First-principles data

Task: estimate the PBEsol result for WP in P6_3/mmc, no. 194 (2.5 GPa, relaxed from the NiAs prototype).
Answer: volume 14.1 Å³ per atom
In experiments on WP (Pnma) at ambient pressure, the volume is 14.39 Å³/atom (diffraction).

Task: estimate the r2SCAN result for ordered Sn0.125Si0.875 in P3m1, no. 156.
Answer: density 3.014 g/cm³, mean distance to the nearest neighbour 2.386 Å, lattice constant a 3.922 Å, lattice constant c 13.04 Å and mean distance from the Sn site to its 4 nearest neighbours 2.522 Å